First-principles data

compound & symmetry & case & functional & remark & result & lab value \\
\hline
C$_{16}$H$_{22}$Br$_{6}$F$_{2}$N$_{2}$Sn & P$\bar{1}$, #2 & - & DD-PBE0 & - & computed min. direct gap 3.986 eV & optical gap 2.58 eV \\
C$_{10}$H$_{6}$Se$_{2}$ & P$\bar{1}$, #2 & - & HSE06+D3 & - & computed min. direct gap 3.204 eV & - \\
GaAl$_{3}$BN$_{5}$ & R3m, #160 & - & mBJ & - & computed min. direct gap 4.096 eV & - \\
Bi$_{2}$AsSe$_{2}$ & C2/m, #12 & - & HSE06+D3(BJ) & - & computed min. direct gap 0.526 eV & - \\
C$_{6}$H$_{6}$IP & P2$_{1}$/m, #11 & under 1 GPa & RS-DDH & - & computed min. direct gap 4.809 eV & - \\
KMgBiI6 & P312 & - & DFT-LDA & - & computed min. direct gap 2.724 eV & - \\
CaC$_{2}$ & I4/mmm, #139 & ε$_{biax}$ = -2.4% in the (110) plane & GLLB-SC & - & computed min. direct gap 3.698 eV & - \\
B1 KBr & - & - & hybrid DFT (HSE06) & - & computed min. direct gap 5.545 eV & band gap 7.4 eV \\
CaCdZnSe$_{3}$ & Imm2, #44 & - & M06-SX & - & computed min. direct gap 2.451 eV & - \\
CdHg2Zn2Se5 & R3m & - & HLE16 & - & computed min. direct gap 0.973 eV & - \\
Ga$_{4}$Al$_{4}$TeSe$_{7}$ & P3m1, #156 & ε$_{biax}$ = -0.75% in the (0001) plane & rev-vdW-DF2 & - & computed min. direct gap 0.824 eV & - \\
Pb5HgSe6 & C2/m & +1.5% biaxial strain in the (001) plane & B3PW91 & - & computed min. direct gap 1.602 eV & - \\
ZnSn$_{3}$O$_{4}$ & P4mm, #99 & - & rev-vdW-DF2 & - & computed min. direct gap 1.690 eV & - \\
C$_{16}$H$_{4}$Cl$_{4}$Bi$_{4}$ & P$\bar{1}$, #2 & - & HSE06+D3(BJ) & doubtful & computed min. direct gap 0.828 eV & - \\
NaNbS2 & P-6m2 & - & hybrid DFT (HSE06) & - & computed min. direct gap 1.841 eV & - \\
Pb$_{2}$MgSe$_{3}$ & Immm, #71 & - & hybrid DFT (HSE06) & - & computed min. direct gap 1.643 eV; orientationally averaged effective hole mass (harmonic average) 0.208 m0 & - \\